According to optB88-vdW, lithium hexafluorophosphate(110) surface [Fm-3m, #225] (12.9 Å film) has a valence band maximum below the vacuum level of 9.51 eV.
At the MS2 level, the (110) surface of Pb3Sn3SeTe5 [P2/m] (7.7 Å film) shows a valence band maximum below the vacuum level of 4.84 eV.
At the DFT-LDA level, Pb5SSe3Te(010) surface [Cm, #8] (6.5 Å film) shows a valence band maximum below the vacuum level of 4.88 eV.
According to r2SCAN+D3(BJ), a freestanding sheet of 1T-palladium diselenide [P-3m1, #164] (1 layer) has a valence band maximum below the vacuum level of 5.68 eV.
At the WC level, Ga3Al2PAs4(010) surface [Cm, #8] (6.0 Å film) shows a valence band maximum below the vacuum level of 5.20 eV.
At the PBEsol+D3(BJ) level, a sheet of Sn4GeS5Se5 [Cm] (2 layers) (remark: doubtful) shows a valence band maximum below the vacuum level of 6.19 eV.
According to HISS, lanthanum yttrium sulfide(100) surface [P2_1/m, #11] (15.6 Å film) has a valence band maximum below the vacuum level of 6.44 eV.
According to BLYP, the (010) surface of Cd4S3Te [Cm] (8.5 Å film) has a valence band maximum below the vacuum level of 5.50 eV.
At the HISS+SOC level, Cu2CdGeS3Te(010) surface [Cm, #8] (15.8 Å film) shows a valence band maximum below the vacuum level of 6.45 eV.
According to vdW-DF-cx, a freestanding sheet of In3GaTe4 has a valence band maximum below the vacuum level of 5.50 eV.
At the HSEsol level, a freestanding sheet of Li2H6PtO6 [P-3, #147] (1 layer) shows a valence band maximum below the vacuum level of 5.91 eV.
At the optB88-vdW level, a freestanding sheet of ScGeBiTe4 [R3m, #160] (1 layer) (remark: doubtful) shows a valence band maximum below the vacuum level of 5.96 eV.
According to DFT-LDA, YBO2Se(100) surface [Cmc2_1, #36] (5.6 Å film) has a valence band maximum below the vacuum level of 5.42 eV.
At the r2SCAN+rVV10 level, tin sesquiselenide(001) surface [Pnma, #62] (14.3 Å film) shows a valence band maximum below the vacuum level of 5.36 eV.
According to DFT (PBEsol), CsLiI2(001) surface [P4/nmm, #129] (10.5 Å film) has a valence band maximum below the vacuum level of 5.37 eV.
At the WC level, the (010) surface of GaAlBAs3 [Cm] (3.8 Å film) shows a valence band maximum below the vacuum level of 5.24 eV.
According to vdW-DF-cx, Sr2PtH6(110) surface [Cmce, #64] (10.2 Å film) has a valence band maximum below the vacuum level of 3.85 eV.
According to TM, Mg2Cd3STe4(11-20) surface [R3m, #160] (4.5 Å film) has a valence band maximum below the vacuum level of 5.73 eV.
According to r2SCAN meta-GGA, Sc3GaAlN5(010) surface [Imm2, #44] (6.6 Å film) has a valence band maximum below the vacuum level of 4.17 eV.
At the DFT-LDA level, a sheet of GeS [P3m1] (3 layers) (remark: doubtful) shows a valence band maximum below the vacuum level of 6.07 eV. Experimentally, GeS (orthorhombic (GeS-type, Pnma)) has an ionisation energy of 5.7 eV (photoemission).
At the DFT-LDA level, a freestanding sheet of PbAt2 [P6_3mc, #186] (1 layer) shows a valence band maximum below the vacuum level of 6.18 eV.
According to r2SCAN meta-GGA, the (010) surface of GaAl3N2P2 [Cm] (3.5 Å film) has a valence band maximum below the vacuum level of 5.87 eV.
According to rVV10, a sheet of Bi5SbS2Te7 [Cm] (2 layers) has a valence band maximum below the vacuum level of 5.36 eV.
According to DFT (PBEsol), AgTl3Te2(010) surface [P2_1/c, #14] (11.1 Å film) has a valence band maximum below the vacuum level of 4.60 eV.
At the N12-SX level, cadmium polonide(110) surface [F-43m, #216] (9.5 Å film) shows a valence band maximum below the vacuum level of 5.06 eV.
According to GAM, a neutral Se vacancy (next to 2 Sn and 1 Ti) in a sheet of TiSnS3Se (36-atom cell) (remark: doubtful) has a valence band maximum below the vacuum level of 5.57 eV.
According to HSE06 hybrid DFT, Cs3Cl2Br(10-10) surface [P-3m1, #164] (12.8 Å film) has a valence band maximum below the vacuum level of 5.95 eV.
According to rVV10, a sheet of Hf4ZrS8Te2 [C2/m] (1 layer) has a valence band maximum below the vacuum level of 5.17 eV.
At the HSE06 hybrid DFT level, a thin film exposing the (010) face of Ba3IrO6 (about 12 Å thick (on the ordered crystal's own axes)) (remark: not the ground state) shows a valence band maximum below the vacuum level of 4.84 eV.
At the rVV10 level, a freestanding sheet of Ga2SeS [P2/m, #10] (1 layer) shows a valence band maximum below the vacuum level of 6.07 eV.
At the DFT (PBEsol) level, RbSrCl2Br(100) surface [P4/mbm, #127] (11.4 Å film) shows a valence band maximum below the vacuum level of 6.61 eV.
At the HSE06 hybrid DFT level, HgGa4P4Se(11-20) surface [R3m, #160] (7.8 Å film) shows a valence band maximum below the vacuum level of 5.90 eV.